DFT results

* Zr<sub>3</sub>CN (R3c), +3.6% (0001) biaxial strain, out-of-plane dimension fixed: DFT (LDA) calculated E<sub>gap</sub> 0.00 eV
* ordered Mg<sub>0.25</sub>Zn<sub>0.75</sub>O (Cm), +0.5% [001] uniaxial strain: DFT-PBEsol calculated E<sub>gap</sub> 1.22 eV [measured: Mg0.25Zn0.75O (alloy, wurtzite, P63mc): band gap = 3.8 eV (film, 300 K, optical absorption)]
* AlSc2N3 (P-3m1): PBE0 calculated E<sub>gap</sub> 2.19 eV
* SnSSe, 2D form, +0.75% in-plane uniaxial strain perpendicular to the shortest lattice vector: WC calculated E<sub>gap</sub> 0.73 eV
* InTe (P63/mmc): hybrid DFT (HSE06) calculated E<sub>gap</sub> 0.72 eV [measured: InTe (P63/mmc): band gap = 1.8 eV (film, 2 layers, scanning tunnelling spectroscopy)]
* GeTiO<sub>3</sub> (P4mm): DFT-PBE calculated E<sub>gap</sub> 1.56 eV
* ordered Cs<sub>0.5</sub>K<sub>0.5</sub>I (R-3m), pressurized to 2 GPa: PBE0@PBE calculated E<sub>gap</sub> 5.92 eV
* Ga3Al2As2Sb3 (Imm2), +1.8% shear strain between [001] and [010]: HSE06@PBE calculated E<sub>gap</sub> 0.99 eV
* ferroelectric sodium nitrite, uniaxial strain ∥ [010]: +1.6%, transverse dimensions constant: DFT-PBEsol calculated E<sub>gap</sub> 2.42 eV [measured: unstrained NaNO2 (Imm2): optical gap = 3.14 eV (single crystal, 298 K, approximate, optical absorption edge)]
* ordered Ta<sub>0.5</sub>Nb<sub>0.5</sub>P (Pc), biaxially strained by -1% in the (001) plane: DFT-PBEsol calculated E<sub>gap</sub> 0.00 eV
* anatase-type zirconia, uniaxial strain ∥ [001]: +1%, transverse dimensions constant: HSE06@PBE calculated E<sub>gap</sub> 5.91 eV [measured: unstrained ZrO2 (phase not stated): band gap = 5.8 eV]
* Ag<sub>3</sub>Bi<sub>2</sub>AsS<sub>6</sub> (P-3m1), keeping the Ag<sub>3</sub>Bi<sub>2</sub>SbS<sub>6</sub> lattice: DFT-PBE calculated E<sub>gap</sub> 0.00 eV
* AgCuAl<sub>2</sub> (P-6m2), -1.5% (0001) biaxial strain, out-of-plane dimension fixed: DFT-PBEsol calculated E<sub>gap</sub> 0.00 eV
* RuNiSi2 (Pmn21), on the lattice of RuNiGe2: DFT-PBEsol calculated E<sub>gap</sub> 0.00 eV
* Ba<sub>2</sub>SbTaO<sub>6</sub> (Fm-3m), pressurized to 10 GPa: HSEsol calculated E<sub>gap</sub> 2.18 eV
* β-zirconium nitride chloride, biaxially strained by -3% in the (0001) plane: hybrid DFT (HSE06) calculated E<sub>gap</sub> 2.74 eV [measured: unstrained ZrNCl (R-3m): band gap = 3.0 eV]
* W<sub>3</sub>MoSe<sub>4</sub>Te<sub>4</sub> (Pmm2), uniaxial strain ∥ [001]: +2%, transverse dimensions constant: PBE+D3(BJ) calculated E<sub>gap</sub> 0.70 eV
* GeSi<sub>2</sub>N<sub>4</sub> (P2<sub>1</sub>/m), biaxially strained by +1% in the (001) plane: DFT-PBEsol calculated E<sub>gap</sub> 3.74 eV
* ordered W<sub>0.5</sub>Mo<sub>0.5</sub>O<sub>3</sub> (P4cc): DFT (LDA) calculated E<sub>gap</sub> 0.79 eV
* Sc<sub>2</sub>O<sub>2</sub>Se (I4/mmm): hybrid DFT (HSE06) calculated E<sub>gap</sub> 2.02 eV
* Ni<sub>3</sub>GeSi<sub>2</sub> (Pm), +1% [001] uniaxial strain: DFT (LDA) calculated E<sub>gap</sub> 0.00 eV
* ScPb<sub>2</sub>NbO<sub>6</sub> (Amm2): DFT-PBEsol calculated E<sub>gap</sub> 2.79 eV [measured: ScPb2NbO6 (alloy, Pm-3m): band gap = 3.2 eV (optical absorption edge)]
* Tl<sub>3</sub>Al<sub>3</sub>P<sub>3</sub>SbAs<sub>2</sub> (P31m): B3LYP calculated E<sub>gap</sub> 1.03 eV
* TiSn<sub>2</sub>S<sub>6</sub>, 2D form, biaxially strained in plane by +2.25%: revPBE calculated E<sub>gap</sub> 0.72 eV